Calculated properties

trigonal In2ZrHf3 (P-3m1)
functional: PBEsol
polycrystalline longitudinal sound velocity: 4.046 km s⁻¹
S-wave velocity of the polycrystalline material: 2.154 km s⁻¹
Debye temperature from elastic wave velocities: 259.1 K

CaCu4In (F-43m), -1.5% uniaxial strain along [001]
functional: PET-OMat-S (machine-learned potential)
ΔE vs. the undeformed cell: 0.890 meV/atom
uniaxial stress (+ tensile, − compressive): -1.218 GPa

rhombohedral RhKF6 (R-3), under 15 GPa pressure
functional: PBEsol
average volume per atom: 11 Å³ per atom

tetragonal Nb2BiKO6 (P4mm)
functional: HSE06
average volume per atom: 13 Å³ per atom

trigonal Na2TeI6 (P-31m), in the Ag2TeI6 lattice
functional: DD-RSH-CAM
theoretical minimum direct energy gap: 3.007 eV

orthorhombic PtGe2 (Pnnm)
functional: r²SCAN+rVV10
average volume per atom: 17 Å³ per atom
measured: volume 17.39 Å³/atom (diffraction)

monoclinic Ga3SbS3 (Cm)
functional: rMS-RPBEl
remark: doubtful: it includes the strain energy of another functional's geometry
ΔHf: -0.4 eV per atom

tetragonal CuSrBaO2Se (I4/mmm), +1% biaxial strain parallel to (001)
functional: HSE06
DOS within ~0.4 eV of EF: 0.247 states/eV per atom
ΔE vs. the undeformed cell: 2.422 meV/atom
⟨σ∥⟩ (tension positive): 1.983 GPa

monoclinic PbIn2GeI4Br2 (Cm)
functional: LDA
directionally averaged hole effective mass (harmonic mean): 0.553 m0
mixing energy relative to InGeI2Br and InPbI2Br in the Cm structure: 5.587 meV/atom

L12 Pd3Fe, +3% biaxial strain parallel to (110)
functional: HSE06
lowest ω_opt(Γ) (< 0 if imaginary): 102.0 1/cm

rhombohedral Sb2Te3 (R-3m), +1.2% shear strain between [1-100] and [11-20]
functional: rVV10
ΔE vs. the undeformed cell: 0.395 meV/atom
tangential stress: 0.309 GPa

Ga3BP4 (R3m), at 20 GPa
functional: LDA
theoretical minimum direct energy gap: 1.016 eV